Calculations on YbMg2Bi2 (P-3m1) (+2.4% (0001) biaxial strain) with r2SCAN+rVV10 (remark: 4f levels left out) yield a computed smallest direct gap of 0.587 eV. As measured, unstrained YbMg2Bi2 (P-3m1) has a band gap of 0.3 eV (powder, thermal gap from Arrhenius fit of intrinsic resistivity).

Calculations on a sheet of ZnPbCl6 with HSE06@PBE yield a computed smallest direct gap of 3.030 eV.

With HSE06@PBE, we obtain for Cd5ZnSSe5 (Cm) (-1.2% axial strain in the [010] direction) a computed smallest direct gap of 1.420 eV.

Calculations on Mg3Zn4O7 (Imm2) (+1.5% shear strain between [010] and [100]) with PBEsol yield a computed smallest direct gap of 1.574 eV.

Calculations on BaSrPdO3 (Imm2) (at a pressure of 3 GPa) with PBEsol yield a computed smallest direct gap of 0.659 eV.

With HSEsol, we obtain for rhombohedral barium titanate (R3m) a computed smallest direct gap of 4.047 eV. As measured, BaTiO3 (P4mm) has a smallest direct gap of 3.05 eV (298 K, optical absorption).

Calculations on Cs2SnBrI5 (I4mm) (+2.4% (001) biaxial strain) with r2SCAN yield a computed smallest direct gap of 0.500 eV. When Cs2SnBrI5 (alloy, Fm-3m) is measured, the band gap is 1.38 eV (film, optical absorption edge).

With B3LYP, we obtain for CuSe2NbO7 (Cmcm) a computed smallest direct gap of 1.689 eV.

Calculations on YScTa2O8 (P2) ((001) in-plane biaxial strain of +1.6%, no out-of-plane cell relaxation) with AM05 yield a computed smallest direct gap of 4.075 eV.

With HSE06, we obtain for InAl2BAs4 (R3m) a computed smallest direct gap of 0.208 eV.

With GW (G0W0 from PBE), we obtain for ordered MgS0.5Se0.25Te0.25 (P3m1) a computed smallest direct gap of 2.602 eV.

With GW (G0W0 from PBE), we obtain for GeS (R3m) (+1.5% biaxial strain in the (0001) plane, other dimensions held) (remark: doubtful: the step to a band edge, which was taken from another method's bands, may not hold here) a computed smallest direct gap of 0.260 eV. Experimentally, unstrained GeS (Pnma) has a smallest direct gap of 1.59 eV (single crystal, 295 K, photoreflectance).

With HSE06, we obtain for CuPt-ordered In0.5Ga0.5As ((0001) in-plane biaxial strain of +1%, no out-of-plane cell relaxation) a computed smallest direct gap of 0.155 eV. Measurements on In0.5Ga0.5As (alloy, F-43m) find a band gap of 0.72 eV (polycrystal, 300 K, direct, n = 5e16 to 2.5e18 cm-3, photoconductivity).

With GW (G0W0 from PBEsol), we obtain for BaMg2P2 (P-3m1) (+0.75% (0001) biaxial strain) a computed smallest direct gap of 2.532 eV.

With r2SCAN, we obtain for KBiHf2O6 (Pmm2) (-3% axial strain in the [010] direction) a computed smallest direct gap of 4.017 eV.

With MS2, we obtain for a two-dimensional crystal of ordered GeTe0.75S0.25 (strained +0.8% along both in-plane axes) a computed smallest direct gap of 1.049 eV.